Computed values

LiCuIn₂Se₄ (I4̄2m, #121); DD-PBE0; theoretical largest spacing between adjacent energy levels near the Fermi level 1.158 eV; theoretical highest occupied to lowest unoccupied eigenvalue gap 1.158 eV; vs measured: LiCuIn2Se4 (alloy, I-42d): band gap = 1.5 eV
ScGaN2 (C2/m), (010) surface, 6.2 Å film; PET-OMAD-S (machine-learned potential) (remark: doubtful: the cells may differ in a second way, such as a distortion that only some of them made, so their differences needn't come from the stated change); E_surf 2.13 J m⁻²
CaFeO₂Cl (C2/m, #12); r2SCAN (remark: not the ground state); min. internuclear distance 1.876 Å
SnGe₃Se₂Te₂ (Cm, #8); PBEsol; cell parameter a 7.126 Å; unit cell dimension b 4.109 Å; length of lattice vector c 13.94 Å; density 6.191 g/cm³; average distance from each atom to its closest neighbor 2.801 Å; average distance d_avg from Se to the 6 nearest atoms 2.873 Å
SrIrRh2Ga4 (R-3m), neutral Sr vacancy, 32-atom cell, from the pure elements; r2SCAN; defect formation energy 3.05 eV
CaAgSb(010) surface (Pnma, #62), 9.1 Å film; r2SCAN (remark: doubtful: it includes the strain energy of another functional's geometry); E_surf 0.78 J m⁻²
CaPtPdGa₅ (Imm2, #44); SevenNet-l3i5 (machine-learned potential); volume 18.6 Å³/atom
HfTiNi2GaBi (Fdd2); HSE06 (remark: doubtful); theoretical energy band gap 0.58 eV
Pd₆CuAs(100) surface (I4/mmm, #139), 4.0 Å film; r2SCAN; E_vac − E_F 4.89 eV
La₃Pd₄Zn₄ (C2/m, #12), Pt incorporated on the Pd sublattice (Pt_Pd) (next to 3 La and 6 Zn), 1 in 12; r2SCAN; cell parameter a 8.542 Å; unit cell dimension b 14.42 Å; length of lattice vector c 4.197 Å; mean dopant-site bond length (CN = 9) 2.803 Å; volumetric strain based on volume per atom 0.009 %
Nb₄MoS₁₀ (R3m, #160), neutral Nb vacancy (V_Nb) (site 4 of 4), 45-atom cell; rev-vdW-DF2; near-Fermi-level density of states (DOS, window half-width ≈ 0.4 eV) 0.492 states/eV per atom
PdAl4Si (I41/amd); r2SCAN; near-Fermi-level density of states (DOS, window half-width ≈ 0.4 eV) 0.246 states/eV per atom
Rb₂CdFCl₃ (Immm, #71); PBEsol; directional harmonic mean hole mass ⟨1/m_h*⟩⁻¹ 1.046 m_e; Hill-averaged shear modulus G_H 10.24 GPa; Young's modulus E in the Hill approximation 27.19 GPa; Poisson's ratio (Hill) 0.328; polycrystalline longitudinal sound velocity 3.336 km s⁻¹
Ag₅Ga₄(110) surface (I4/mmm, #139), 14.0 Å film; r2SCAN (remark: doubtful); near-Fermi-level density of states (DOS, window half-width ≈ 0.2 eV) 0.286 states/eV per atom
V₂GaC (P6₃/mmc, #194), Cu incorporated on the Ga sublattice (Cu_Ga), 1 in 8; r2SCAN+rVV10; near-Fermi-level density of states (DOS, window half-width ≈ 0.4 eV) 0.559 states/eV per atom
pyrite-type MgTe2 (Pa-3), (110) surface, 12.4 Å film; r2SCAN; E_surf 0.48 J m⁻²
Cs₂MoOBr₅(100) surface (I4mm, #107), 15.0 Å film; HSE06; average distance from each atom to its closest neighbor 2.620 Å; distance between the top and bottom atomic planes of the slab 14.95 Å; min. internuclear distance 1.655 Å
CdZn3S2Te2 (P3m1), neutral Cd vacancy, 32-atom cell; r2SCAN; mean outward NN displacement Δr around the defect -0.102 Å; maximum atomic displacement in the host lattice 0.178 Å
NbMoS2Se2 (C2/m), sheet, 1 layer; HSE06+D3(BJ) (remark: doubtful); E_vac − E_F 5.87 eV
V₉Te₅Se₃ (P1, #1); r2SCAN (remark: doubtful: it includes the strain energy of another functional's geometry); ΔE_f -0.49 eV per atom
MgHf₃Pd₄ (P4/mmm, #123), neutral Hf antisite on the Pd site (Hf_Pd), 32-atom cell; PBEsol; near-Fermi-level density of states (DOS, window half-width ≈ 0.4 eV) 0.831 states/eV per atom
Rb₂Te₅(001) surface (C2/m, #12), 5.1 Å film; HSE12; ionization potential 3.99 eV
Sc₅HfZn₆(010) surface (Cmmm, #65), 20.9 Å film; PBEsol; E_surf 1.49 J m⁻²
KNa₂Cu₃P₂ (R3̄m, #166), neutral P vacancy (V_P), 32-atom cell; r2SCAN; mean outward NN displacement Δr around the defect 0.024 Å; maximum atomic displacement in the host lattice 0.274 Å